We ran PBEsol on In4Pd6SnPb (C2/m) and found that its V/N is 17.8 Å3/atom.

When TaV₂Ge₂ (P4/mbm, tetragonal) (+2% [100] uniaxial strain) is calculated with LDA, the calculated bandgap is 0.00 eV.

We ran HSE12 on FeCo₃Pd (P1, triclinic) (Cm site ordering) and found that its magnetization M is 1.92 μB per atom.

We ran SevenNet-0 (machine-learned potential) on K2CuAgHf2S6 (Amm2) and found that its enthalpy of formation is -1.22 eV/atom.

When SrHfS₃ (Cmcm, orthorhombic) is calculated with PBEsol, the calculated Eg^dir is 0.808 eV.

When CF₅NS₂ (P1̄, triclinic) (at a pressure of 6 GPa) is calculated with sX-LDA, the calculated bandgap is 4.00 eV.

When Sc3Ru2Ga (P4/mmm) (-2% biaxial strain in the (001) plane) is calculated with TM, the V/N is 16.7 Å3/atom.

As measured, SrSi2 (I41/amd) has a formation enthalpy of -120.9 kJ/mol (298 K, Knudsen effusion mass spectrometry and weight loss). We ran LAK on β-SrSi₂ (remark: doubtful: it includes the strain energy of another functional's geometry) and found that its enthalpy of formation is -0.28 eV/atom.

When WTaCo₃Ir (R3m, rhombohedral) is calculated with PBEsol, the crystallographic density Dx is 15.80 g/cm^3, the mean distance to the closest neighbouring atom is 2.471 Å, the a-axis length is 4.687 Å, the unit-cell edge length c is 12.16 Å and the ⟨d⟩ from the W site to its 16 NNs is 2.842 Å.

When Cu₂SnSiP₄ (I4̄, tetragonal) is calculated with PBEsol, the density of states N(E) averaged over approximately EF ± 0.2 eV is 0.484 states/eV per atom.

We ran PBEsol on Fe₆CoPt₂Ni (P4mm, tetragonal) (at a pressure of 7.5 GPa) and found that its density of states N(E) averaged over approximately EF ± 0.2 eV is 0.890 states/eV per atom, its spin polarization near the Fermi level is -38.43 % and its largest local spin magnetic moment μ_spin is 2.847 μ_B.

We ran N12 on CaMgCo4 (F-43m) (+1.5% uniaxial strain along [001], other dimensions held) and found that its density of states N(E) averaged over approximately EF ± 0.2 eV is 1.371 states/eV per atom, its spin polarization near the Fermi level is -69.65 % and its largest local spin magnetic moment μ_spin is 1.387 μ_B.